DFT results

Task: estimate the r2SCAN+U result for CoBa3O5 [I4/mcm, #140].
Answer: average volume per atom 17.2 Å3/atom

Task: estimate the r2SCAN+rVV10 result for Mo7IrSe16 [P1, #1].
Answer: average volume per atom 20.8 Å3/atom

Q: What does r2SCAN meta-GGA give for Pt8Ru [I4/mmm, #139]?
A: The E_form is -0.01 eV atom⁻¹.

Q: What does r2SCAN meta-GGA give for the (102) surface of YNiZn [Pnma] (no spin)?
A: The work function Φ is 3.37 eV.

Task: estimate the r2SCAN meta-GGA result for NiTmB4 [Pbam, #55].
Answer: mass density 8.04 g cm⁻³, ΔE vs. competing phases 24 meV atom⁻¹ and electronic density of states at the Fermi level N(E_F) 0.29 per eV per atom

Task: estimate the r2SCAN+rVV10 result for Ga2AuCuTe2Se2 [C2, #5].
Answer: net magnetic moment μ 0.00 μ_B/atom

Task: estimate the r2SCAN+U result for WCrSr2O6 [C2/m, #12].
Answer: average volume per atom 12.1 Å3/atom

Task: estimate the r2SCAN+U result for VHf7Cr8F48 [I4/mmm, #139] (remark: the magnetic order is undecided).
Answer: maximum atomic magnetic moment μ_max 3.13 μB, μ_0M_s 0.03 T, modulus of the electron spin polarization P(E_F) 18 % and energy by which FM order is favored over the best competing order -5 meV per magnetic atom

Q: What does r2SCAN meta-GGA give for Mg4In5Ga [P-1]?
A: The bulk elastic modulus is 48 GPa.

Q: What does a hybrid's calculation of manganese's light (HSE06 ΔSCF on r2SCAN+U's structure, scaled to measurement) give for Mg3(BO3)F3 [P63/m]?
A: The E_em(Mn²⁺) is 1.878 eV.

Task: estimate the the study of a defect in DD-RSH-CAM (with r2SCAN+rVV10's lattice and size correction) result for the point defect Mg_Zn in ZnMg3Se4 [P-43m, #215].
Answer: DD-RSH-CAM donor transition level below the conduction band minimum 3.96 eV and DD-RSH-CAM depth of the defect's deepest level from the nearer band edge 0.14 eV

Q: What does r2SCAN meta-GGA give for the MnMoZr(001) surface [Imma, #74]?
A: The work function Φ is 3.80 eV.

Q: What does r2SCAN meta-GGA give for CrBaO4 [Pnma, #62]?
A: The electronic contribution to the dielectric constant is 3.44, the min. optical phonon freq. (Γ point) is -35 cm-1 and the maximum zone-center phonon frequency with LO-TO splitting is 1015 cm-1.

Task: estimate the the study of adsorption in HSE06+D4 (starting from r2SCAN's structures) result for the MoNaRb2Cl6(110) surface [Fm-3m, #225].
Answer: ΔE_ads(CO) at the HSE06-D4 level -0.25 eV

Task: estimate the r2SCAN meta-GGA result for the Be5Co3(001) surface [Cmmm, #65] (nonmagnetic calculation).
Answer: surface energy γ 2.90 J m-2

Task: estimate the the study of doping limits (r2SCAN, against HSE06's band edges) result for SnCa3Te4 [P4/mmm, #123].
Answer: n-type pinning energy below the CBM 0.52 eV and p-type Fermi level limit above E_v -0.53 eV